Simulation summary

Task: estimate the r2SCAN result for Cu1 Rb3 S4 Ti1 (C2) (temperature: 300).
Answer: four-phonon scattering fraction for heat-carrying modes at 300 K from the Boltzmann transport equation with r2SCAN 25 % and phonon mean free path at 50% cumulative lattice thermal conductivity at 300 K (BTE, r2SCAN) 4.5 nm

Q: What does r2SCAN+D4 give for germanium diiodide (Pnma)?
A: The calculated bandgap energy is 2.15 eV.
In the lab, GeI2 (P-3m1) shows a band gap of 2.59 eV (optical measurement).

Task: estimate the isotropic Eliashberg theory in PBEsol result for B2 Ir3 La1 (P6/mmm).
Answer: isotropic Eliashberg Tc 3.0 K
In the lab, it shows a superconducting temperature of 1.65 K (CaCu5 type (hP6)).

Task: estimate the r2SCAN result for perovskite sodium antimonate (Pnma).
Answer: Fröhlich coupling constant for electrons 1.77, binding energy of the large electron polaron 122.2 meV, hole Fröhlich coupling constant α 5.33, large hole polaron binding energy 389.5 meV, average LO phonon energy 67 meV and high-frequency dielectric constant ε∞ used in the polaron model 3.89

Task: estimate the r2SCAN result for La1 Ru2 Si2 (I4/mmm).
Answer: formation energy -0.94 eV per atom

Q: What does PBEsol give for Nb1 Zn4 Zr1 (F-43m)?
A: The total magnetic moment per atom is 0.10 μB per atom.

Q: What does r2SCAN+rVV10 give for Ag1 Bi2 Br1 S3 (P21/m)?
A: The total magnetic moment per atom is 0.00 μB per atom.

Q: What does r2SCAN give for Nb1 Ta2 (Fmmm)?
A: The total magnetic moment per atom is 0.00 μB per atom.

Q: What does r2SCAN give for Cs3 Na2 O5 Ta1 (C2/c)?
A: The cell volume per atom is 19.9 A^3/atom.

Q: What does r2SCAN give for YPaIr2Ge4 (Immm)?
A: The formation energy is -0.79 eV per atom.

Task: estimate the r2SCAN result for Ag1 I2 Na1 (Pmn21).
Answer: total magnetic moment per atom 0.00 μB per atom

Task: estimate the r2SCAN result for Ba1 O8 Tl4 V2 (P42/mnm).
Answer: density ρ 6.67 g/cm^3, ΔE vs. competing phases 39 meV per atom and crystal binding energy relative to isolated atoms 4.89 eV per atom